{"compound": "BCMn3", "space_group": "Cmcm", "method": "DFT-r2SCAN", "largest local moment [Bohr magnetons]": 2.56, "saturation magnetization [T]": 1.79, "absolute spin polarisation at the Fermi level [%]": 28, "magnetic energy difference ΔE = E_other − E_FM (lowest-energy other order) [meV per magnetic atom]": 38}
{"compound": "manganese aluminum boride MAB phase", "space_group": "Cmmm", "experiment": "ordered moment = 0.71 μB (for Mn, 1.6 K, neutron powder diffraction)", "method": "DFT-PBE", "largest local moment [Bohr magnetons]": 0.69, "saturation magnetization [T]": 0.00, "absolute spin polarisation at the Fermi level [%]": 0.0, "magnetic energy difference ΔE = E_other − E_FM (lowest-energy other order) [meV per magnetic atom]": -22}
{"compound": "Ta2Ni9Zn", "space_group": "I4/mmm", "method": "DFT-r2SCAN", "remark": "the magnetic order is undecided", "largest local moment [Bohr magnetons]": 0.14, "saturation magnetization [T]": 0.02, "absolute spin polarisation at the Fermi level [%]": 51, "magnetic energy difference ΔE = E_other − E_FM (lowest-energy other order) [meV per magnetic atom]": 2}
{"compound": "Na2O6TcW", "space_group": "P-1", "method": "r2SCAN+U", "largest local moment [Bohr magnetons]": 1.24, "saturation magnetization [T]": 0.00, "magnetic energy difference ΔE = E_other − E_FM (lowest-energy other order) [meV per magnetic atom]": -168}
{"compound": "Ni3AlO3N", "space_group": "Pm-3m", "method": "DFT-r2SCAN", "largest local moment [Bohr magnetons]": 1.45, "saturation magnetization [T]": 0.00, "magnetic energy difference ΔE = E_other − E_FM (lowest-energy other order) [meV per magnetic atom]": -246}
{"compound": "La2FeReO8", "space_group": "I-4", "method": "r2SCAN+U", "largest local moment [Bohr magnetons]": 3.85, "saturation magnetization [T]": 0.00, "magnetic energy difference ΔE = E_other − E_FM (lowest-energy other order) [meV per magnetic atom]": -0.6}
{"compound": "Br6Li2Tc", "space_group": "R-3", "method": "r2SCAN+rVV10", "largest local moment [Bohr magnetons]": 2.21, "saturation magnetization [T]": 0.00, "magnetic energy difference ΔE = E_other − E_FM (lowest-energy other order) [meV per magnetic atom]": -8}
{"compound": "MnPb4Te5", "space_group": "R-3m", "method": "DFT-r2SCAN", "largest local moment [Bohr magnetons]": 4.55, "saturation magnetization [T]": 0.00, "magnetic energy difference ΔE = E_other − E_FM (lowest-energy other order) [meV per magnetic atom]": -6}
{"compound": "Na2Tl3MnS4", "space_group": "P1", "method": "DFT-r2SCAN", "largest local moment [Bohr magnetons]": 3.89, "saturation magnetization [T]": 0.00, "magnetic energy difference ΔE = E_other − E_FM (lowest-energy other order) [meV per magnetic atom]": -13}
{"compound": "O6OsSr3", "space_group": "P2_1/c", "experiment": "O6OsSr3 (cubic B-site-ordered double perovskite, Fm-3m): saturation moment per atom = 0.077 μB (film, 1.9 K, SQUID-VSM magnetometry)", "method": "DFT-PBE", "largest local moment [Bohr magnetons]": 0.84, "saturation magnetization [T]": 0.00, "absolute spin polarisation at the Fermi level [%]": 0.0, "magnetic energy difference ΔE = E_other − E_FM (lowest-energy other order) [meV per magnetic atom]": -4}
{"compound": "MnNi4S4", "space_group": "P-42m", "method": "r2SCAN+rVV10", "largest local moment [Bohr magnetons]": 3.49, "saturation magnetization [T]": 0.08, "absolute spin polarisation at the Fermi level [%]": 99, "magnetic energy difference ΔE = E_other − E_FM (lowest-energy other order) [meV per magnetic atom]": 77}
{"compound": "Co2Fe2O11Sr4", "space_group": "P2/m", "method": "r2SCAN+U", "largest local moment [Bohr magnetons]": 3.22, "saturation magnetization [T]": 0.00, "magnetic energy difference ΔE = E_other − E_FM (lowest-energy other order) [meV per magnetic atom]": -91}
{"compound": "Ca2O4V", "space_group": "Cmce", "method": "DFT-r2SCAN", "remark": "the magnetic order is undecided", "largest local moment [Bohr magnetons]": 0.76, "saturation magnetization [T]": 0.14, "absolute spin polarisation at the Fermi level [%]": 100, "magnetic energy difference ΔE = E_other − E_FM (lowest-energy other order) [meV per magnetic atom]": 0.3}
{"compound": "ClCrSe", "space_group": "Pnma", "method": "DFT-PBE", "largest local moment [Bohr magnetons]": 2.86, "saturation magnetization [T]": 0.00, "magnetic energy difference ΔE = E_other − E_FM (lowest-energy other order) [meV per magnetic atom]": -2}
{"compound": "F19Li4Mo5", "space_group": "C2/m", "method": "r2SCAN+U", "remark": "the magnetic order is undecided", "largest local moment [Bohr magnetons]": 1.74, "saturation magnetization [T]": 0.00, "magnetic energy difference ΔE = E_other − E_FM (lowest-energy other order) [meV per magnetic atom]": -5}
{"compound": "ClCo2Te2Tl2", "space_group": "Cmmm", "method": "r2SCAN+rVV10", "largest local moment [Bohr magnetons]": 1.93, "saturation magnetization [T]": 0.00, "magnetic energy difference ΔE = E_other − E_FM (lowest-energy other order) [meV per magnetic atom]": -29}